Computed values

- intermetallic Ru2CoNi2Al5 (P4mm, No. 99): DFT-PBEsol calculated E_gap 0.00 eV
- strontium platinum copper silicide SrPt2CuSi2 (P-3m1, No. 164), (10-10) facet, thickness t = 10.8 Å: DFT-HSE06 calculated E_gap 0.00 eV
- intermetallic Hf2IrCo2, (100) thin film, with a thickness of about 10 Å, orientation given in the ordered crystal's own axes: DFT-r2SCAN calculated E_gap 0.00 eV
- Ca4MgTe5 (Immm): SCAN calculated E_gap 2.04 eV
- sodium calcium bismuth hydride NaCa3Bi2H (Immm, No. 71): DFT-HSE06 calculated E_gap 1.48 eV
- I2Nb5Se24Ta (Cccm, No. 66): GW (G0W0 from r2SCAN) (remark: doubtful: the cell's symmetry or starting geometry may have kept it from a lower structure) calculated E_gap 0.52 eV
- Si2Se (Cmcm): DFT-HSE06 calculated E_gap 0.55 eV
- GeI6Mn2 (P-31m, No. 162), nanosheet, 2-layer slab: DFT-r2SCAN (remark: not the ground state) calculated E_gap 2.48 eV
- intermetallic Sr4Ag (Fdd2, No. 43): EV93 calculated E_gap 0.00 eV
- LaSeSrTe (R3m, No. 160), (11-20) facet, thickness t = 6.6 Å: DFT-r2SCAN calculated E_gap 0.00 eV
- Fe2Ir3Zn (P4/mmm), (110) surface, 5.7 Å film: PBEsol+DMFT calculated E_gap 0.00 eV
- δ-Al3Ni2 (P-3m1), (11-20) surface, 8.0 Å film: mTASK calculated E_gap 0.00 eV
- intermetallic Mg4La2PtAg (Amm2, No. 38), (0 1 0) facet, thickness t = 4.4 Å: r2SCAN+SOC calculated E_gap 0.00 eV
- intermetallic IrRhAl4, (010) thin film, approximately 7 Å thick, indexed in the ordered unit cell, with Pt on the outermost Al sites: DFT-PBEsol calculated E_gap 0.00 eV
- yttrium indium selenide YInSe3 (R3m, No. 160), nanosheet, number of layers: 1: HSE06+D3(BJ) calculated E_gap 1.17 eV
- niobium tetratelluride (P4/mcc, No. 124), (1 0 0) facet, thickness t = 19.5 Å: HISS+SOC calculated E_gap 0.00 eV; vs measured: bulk NbTe4 (P4/mcc): band gap 0 eV (metallic, no gap)
- cadmium zinc selenide Cd2ZnSe3 (Cmc2_1, No. 36), (1 1 0) facet, thickness t = 8.2 Å: PBEsol+D3 calculated E_gap 1.68 eV; vs measured: bulk Cd2ZnSe3 (alloy, P63mc): band gap 1.99 eV (295 K, photoluminescence)
- Al2Se3 (Cm): vdW-DF-cx calculated E_gap 1.63 eV; vs measured: Al2Se3 (α): band gap 3.1 eV
- cesium vanadium chloride CsVCl6 (F-43m, No. 216), (1 1 0) facet, thickness t = 14.2 Å: DFT (LDA) calculated E_gap 0.85 eV
- HfAgZn, (100) film, about 8 Å thick (on the ordered crystal's own axes), with Cu for the outermost Ag: DFT-r2SCAN calculated E_gap 0.00 eV
- silver cadmium aluminum selenide AgCd2AlSe4 (I-42m, No. 121): HISS calculated E_gap 2.23 eV
- zirconium nitride Zr2N (I4_1/amd, No. 141), (1 0 1) facet, thickness t = 8.1 Å: r2SCAN+rVV10 calculated E_gap 0.00 eV
- Ga2Se5 (I4/m): LC-ωPBE calculated E_gap 6.61 eV
- intermetallic AuAg5 (P4/mmm, No. 123): HISS calculated E_gap 0.00 eV